Simulation summary

ScInN2 in C2/m, +3% biaxial strain in (001), no Poisson relaxation
functional: DFT-PBEsol
mean electron effective mass: 0.14 electron masses

CaLa2TiO6 in R-3
functional: DFT-PBE
remark: without LO-TO splitting
highest zone-center phonon frequency: 654 cm⁻¹

MgCdSe2 in P3m1
functional: DFT (LDA)
computed band gap: 1.27 eV

Si2CSn in Pmm2
functional: optB86b-vdW
density of states within about 0.2 eV of the Fermi level: 0.260 states/eV per atom
mean Fermi velocity: 8.280 10⁵ m/s

Mn6AgAlC2 in P4/mmm
functional: DFT-PBEsol
density: 7.285 g/cm³
mean distance to the nearest neighbour: 2.058 Å
lattice constant a: 3.802 Å
lattice constant c: 7.703 Å
mean distance from the Ag site to its 12 nearest neighbours: 2.774 Å

HfZr2CN2 in P3m1, (11-20) biaxial strain, ε = -2%
functional: PET-OMAD-S (machine-learned potential)
volume: 11.6 Å³ per atom

Cd2SSe in R3m
functional: DFT (r2SCAN)
remark: doubtful: it includes the strain energy of another functional's geometry
formation energy: -0.76 eV per atom

Al2AsP in R3m
functional: DFT-PBEsol
lowest optical phonon at the zone centre (negative if imaginary): 61.47 cm⁻¹
mean electronic relative permittivity: 8.905
long-wavelength refractive index (mean over directions): 2.984
birefringence (extraordinary less ordinary index): -0.005

ScAlN2 in P3m1
functional: LAK
remark: doubtful
mean electron effective mass: 1.21 electron masses

Cd5HgSe3Te3 in Cm, under uniaxial strain of +1% in the [100] direction
functional: CHGNet 0.3.0 (machine-learned potential)
volume: 33.2 Å³ per atom

K2TaNbO6 in C2
functional: DFT-PBEsol
remark: doubtful
mean electron effective mass: 2.25 electron masses

Bi2PbHfO6 in Pmm2
functional: DFT-PBE
hole mass (harmonic mean over directions): 1.083 m_e

Hf3ZrO8 in I-42m, under uniaxial strain of +3% in the [001] direction, other dimensions fixed
functional: PET-MAD-S 1.6 (machine-learned potential)
energy relative to the unstrained cell: 9.104 meV/atom
uniaxial stress, positive in tension: 8.092 GPa

cubic perovskite BaMoO3 in Pm-3m
functional: DFT-PBE
density of states within about 0.2 eV of the Fermi level: 0.376 states/eV per atom
shear modulus (Hill average): 89.45 GPa
Young's modulus (Hill average): 229.3 GPa
elastic constant C11: 295.0 GPa
elastic constant C12: 115.4 GPa
elastic constant C44: 89.21 GPa
experiment: shear modulus 94 GPa (cubic perovskite)

NbC in F-43m
functional: DFT (r2SCAN)
volume: 14.3 Å³ per atom
experiment: NbC (Fm-3m): volume 11.16 Å³/atom (diffraction)

ZnSiN2 in R3m, at p = 10 GPa
functional: PET-OMAD-S+D3(BJ) (machine-learned potential)
volume: 9.8 Å³ per atom

Hf2ZrSiO8 in I-4m2, (001) biaxial strain, ε = +1.5%
functional: PET-OMat-S (machine-learned potential)
energy relative to the unstrained cell: 5.530 meV/atom
mean in-plane stress, positive in tension: 4.759 GPa

wurtzite GaP
functional: GFN1-xTB (tight binding)
remark: without LO-TO splitting
highest zone-center phonon frequency: 314 cm⁻¹
experiment: GaP (F-43m): highest zone-centre phonon 366 cm⁻¹ (300 K, infrared reflectivity)

HfTaS3Se in P3m1, under uniaxial strain of -2.25% in the [1-100] direction
functional: PBE+D3(BJ)
density of states within about 0.2 eV of the Fermi level: 0.352 states/eV per atom
energy relative to the unstrained cell: 4.482 meV/atom
uniaxial stress, positive in tension: -3.196 GPa

MoRe in P3m1, at p = 4 GPa
functional: TPSS
density of states within about 0.2 eV of the Fermi level: 1.107 states/eV per atom
mean Fermi velocity: 3.762 10⁵ m/s

TiPbCSn in Pmm2
functional: DFT-PBEsol
net magnetic moment: 0.40 μB per atom

Hf2ZrS6 in R-3, (0001) biaxial strain, ε = -1%
functional: SevenNet-0+D3(BJ) (machine-learned potential)
energy relative to the unstrained cell: 2.116 meV/atom
mean in-plane stress, positive in tension: -1.585 GPa

FeCoNi2B4 in Pmm2, +4.5% [100]/[010] shear strain
functional: rSCAN
net magnetic moment: 0.23 μB per atom

TiW2NbO8 in Pmmm
functional: SCAN
density of states within about 0.4 eV of the Fermi level: 0.439 states/eV per atom